compound & space group & system & functional & remark & result & measured \\
\hline
Al$_4$PAs$_3$ & R3m & - & PET-OMAD-S (machine-learned potential) & - & stiffness matrix element C44 32.24 GPa; isotropic Poisson ratio (VRH) 0.278; hardness (Vickers, empirical estimate) 5.577 GPa; polycrystalline P-wave velocity 5.952 km s⁻¹; polycrystalline transverse sound velocity 3.300 km s⁻¹; Θ$_D$ (elastic) 389.1 K & - \\
VRh$_2$Ga & Fm-3m & - & rSCAN & - & mean atomic volume 13.7 Å³/atom & - \\
chalcopyrite ZnGeSb$_2$ & - & - & HSE06 & - & electron band mass 0.03 m₀ & - \\
SrMgCdN$_2$ & I4mm & - & r²SCAN & - & mean atomic volume 17.4 Å³/atom & - \\
Sc$_3$YAl$_2$N$_6$ & P-3m1 & - & r²SCAN & - & hole effective mass (harmonic mean over directions) 0.439 m₀; shear modulus (VRH average) 139.6 GPa; Young's modulus (Voigt–Reuss–Hill average) 344.5 GPa; stiffness matrix element C11 409.9 GPa; stiffness matrix element C12 134.2 GPa & - \\
MgScAlO$_4$ & Imma & - & r²SCAN & - & computed E$_{gap}$ 4.85 eV & - \\
Sr$_4$As & Pm-3m & - & PBEsol & doubtful & room-temperature resistivity 97.2 uOhm cm & - \\
NiMn & R-3m & - & MEAM (force field) & - & mean atomic volume 11.7 Å³/atom & NiMn (P4/mmm): volume 11.89 Å³/atom (diffraction) \\
Ta$_3$MoSnP$_3$ & Amm2 & in the unit cell of Ta$_3$MoAsP$_3$ & r²SCAN & - & λ$_e$-ph 0.548; electron mean free path (EMFP) at 300 K 3.420 nm & - \\
Ca3GeO5 & P-43m & - & r2SCAN+D3(BJ)-ATM & - & formation energy from the elements -2.81 eV atom⁻¹ & - \\
Zn$_2$ZrO$_4$ & Pbam & - & HSE06 & - & computed minimum direct band gap 4.487 eV & - \\
NbRuN$_2$ & Pmc2$_1$ & - & SevenNet-0 (machine-learned potential) & - & formation energy from the elements -0.24 eV atom⁻¹ & - \\
MoPtAl$_2$ & P4/mmm & ε$_{biax}$ = -3% in the (001) plane & r²SCAN & - & min. optical phonon freq. at Γ (imag. as negative) 114.7 cm-1 & - \\
zincblende indium(III) antimonide & - & - & HISS & - & computed E$_{gap}$ 0.70 eV & band gap 0.17 eV (zincblende, 300 K) \\
MgCdSSe & P3m1 & under an applied pressure of 3 GPa & r²SCAN & - & mean atomic volume 24.6 Å³/atom & - \\
MgHfPd & P4/nmm & - & r²SCAN & without LO-TO splitting & maximum zone-center phonon frequency (no LO-TO splitting) 287 cm-1 & - \\
Mg$_2$AgGaSe$_4$ & I-42m & +3.38% [100]/[001] shear strain & HSE06 & - & computed minimum direct band gap 2.428 eV & - \\
SnGe$_5$ & P3m1 & under an applied pressure of 6 GPa & r²SCAN & without LO-TO splitting & maximum zone-center phonon frequency (no LO-TO splitting) 306 cm-1 & - \\
AlGaSe$_2$ & Cm & - & r2SCAN+D3(BJ) & - & density 4.232 g/cm3; mean nearest-neighbour distance 2.436 Å; length of lattice vector a 16.73 Å; unit-cell parameter b 3.762 Å; cell parameter along the c axis 9.900 Å; lattice parameter β (conventional cell) 105.8 degrees & - \\
GaAl$_4$P$_5$ & I-4 & - & GFN1-xTB (tight binding) & without LO-TO splitting & maximum zone-center phonon frequency (no LO-TO splitting) 386 cm-1 & - \\
Zn$_3$CdS$_4$ & P-43m & - & PBEsol & - & ε(0) 9.3 & - \\
CaRuO4 & I41/a & - & AM05 & - & magnetic moment 0.00 μB per atom & - \\
akimotoite (magnesium metasilicate) & - & +6.75% [11-20]/[0001] shear strain & HSE06 & - & min. optical phonon freq. at Γ (imag. as negative) 267.1 cm-1 & - \\
Al$_4$C$_2$SSe & I-4 & - & PBEsol & - & mean atomic volume 15.8 Å³/atom & - \\